| compound | space group | system | lab value | method | remark | result |
|---|---|---|---|---|---|---|
| ZnRhF6 | R-3 | - | - | HSE06 | - | highest spin magnetic moment among all atomic sites 0.686 μB |
| In₃Ga₄P₆As | R3m | (0001)-plane biaxial strain: -3% | - | PBEsol | without LO-TO splitting | highest-frequency Γ mode without LO–TO splitting 387 1/cm |
| Sc₅AlN₆ | Cmmm | - | - | PBEsol | - | Voigt–Reuss–Hill shear modulus 165.0 GPa; VRH Young's modulus 394.2 GPa; Poisson's ratio from the Hill-averaged bulk and shear moduli 0.195; longitudinal sound velocity v_l (polycrystalline) 10.03 km s⁻¹; S-wave velocity of the polycrystalline material 6.179 km s⁻¹; Debye temperature (elastic) 919.6 K |
| ScSi2 | P21/m | - | ScSi2 (P6/mmm): volume 14.97 Å³/atom (diffraction) | AM05 | - | cell volume per atom 16.1 Å^3/atom |